Calculated properties

According to GW (G0W0@LDA), SnGeTe₂ (Cm, #8) (remark: doubtful: the step to a band edge, which was taken from another method's bands, may not hold here) has a theoretical Eg^dir of 0.346 eV. According to r2SCAN, B1 MgO (+1% uniaxial strain parallel to [111]) has a theoretical Eg^dir of 5.445 eV. When unstrained MgO (Fm-3m) is measured, the band gap is 7.7 eV (approximate). According to HSE03, MgCo₂O₄ (magnesium cobalt oxide) (Pmmn, #59) has a theoretical Eg^dir of 3.436 eV. According to TPSS, β-Li₃PO₄ (+0.75% isotropic strain within the (100) plane) has a theoretical Eg^dir of 6.147 eV. As measured, unstrained Li3PO4 (γ, Pnma) has a band gap of 8.0 eV (single crystal). At the PBEsol+D3 level, InGa₂Al₃N₆ (indium gallium aluminum nitride) (P3m1, #156) (biaxially strained by -2.4% in the (112̄0) plane, cell otherwise fixed) shows a theoretical Eg^dir of 1.263 eV. According to PBE0@PBE, Mg₂Cd₄S₃Te₃ (P3m1, #156) has a theoretical Eg^dir of 1.758 eV. According to PBE0@PBE, orthorhombic LaLuO₃ (+2% uniaxial strain parallel to [001]) has a theoretical Eg^dir of 8.175 eV. Experiment gives LaLuO3 (Pnma) an optical gap of 5.6 eV (at an unstated temperature, on a single crystal). At the PBEsol level, 15R-ZnS (R3m) (+1.12% shear strain between [1-100] and [0001]) shows a theoretical Eg^dir of 2.101 eV. In experiments on unstrained ZnS (β, F-43m), the band gap is 3.54 eV (300 K). According to PBE+D3(BJ), In₂SSe₂ (P3m1, #156) (remark: doubtful: the gap is so narrow that the bands may be crossed or inverted) has a theoretical Eg^dir of 0.573 eV. At the PW91 level, BaSnO3 (Pm-3m) (on the lattice of SrSnO3) shows a theoretical Eg^dir of 1.543 eV. In the lab, unstrained BaSnO3 (cubic perovskite, Pm-3m) shows a smallest direct gap of 3.5 eV (approximate). According to GW (G0W0@PBE), Ga₄P₃As (Amm2, #38) has a theoretical Eg^dir of 2.073 eV. According to HSEsol, MoCrO₅S (Pm, #6) (-1.5% isotropic strain within the (001) plane) has a theoretical Eg^dir of 2.189 eV. At the rSCAN level, a free-standing 2D crystal of SnGe₃Se₄ (both in-plane lattice constants changed by -1.6%) (remark: doubtful: it relaxed to a cell whose proportions differ from the given one's by over 8%) shows a theoretical Eg^dir of 1.591 eV. At the HSE06@PBE level, CdS (P63mc) shows a theoretical Eg^dir of 1.939 eV. In experiments on CdS (sphalerite, F-43m), the band gap is 2.42 eV (298 K). According to RPBE, rhombohedral GeTe (-1.2% uniaxial strain parallel to [0001]) has a theoretical Eg^dir of 0.837 eV. According to PBE+D4, InGaTe₂ (indium gallium telluride) (R3m, #160) (remark: doubtful: the gap is so narrow that the bands may be crossed or inverted) has a theoretical Eg^dir of 0.124 eV.